Formula; Symmetry; Case; Theory; Volume [Å³ per atom]; experiment
wurtzite cadmium oxide; -; -; r2SCAN+D4; 16.0; CdO (Fm-3m): volume = 12.95 Å³/atom (diffraction)
Al2InN3; I-4m2; -; PET-OMat-S (machine-learned potential); 12.3; -
C54 titanium digermanide; Fddd; biaxial ε∥ = +1%, (100) plane; r2SCAN meta-GGA; 16.1; unstrained TiGe2 (Fddd): volume = 15.97 Å³/atom (diffraction)
Cs2Mg2SbBi; P4mm; -; optPBE-vdW; 38.1; -
BiAgF4; I4_1/amd; biaxial ε∥ = +1.6%, (001) plane; CAM-B3LYP; 15.7; -
Ba2Sr2Cd4Si3Ge; I4mm; -; DFT-LDA; 25.4; -
Ga4In3P6As; R3m; -; DFT (PBEsol); 22.7; -
Cu2Pt3Ba; P6/mmm; -; HSE06 hybrid DFT; 18.2; -
TaP (tantalum phosphide); I4_1md; uniaxial strain ∥ [001]: -2.4%; vdW-DF2; 16.8; -
PtIn2; Fm-3m; +1.5% uniaxial strain along [110]; HSE06 hybrid DFT; 22.0; unstrained PtIn2 (Fm-3m): volume = 21.37 Å³/atom (diffraction)
GaAl3Mg2O8; Cm; -; r2SCAN meta-GGA; 8.7; -
Eu2Rh4AsP3; Amm2; -; r2SCAN meta-GGA; 16.5; -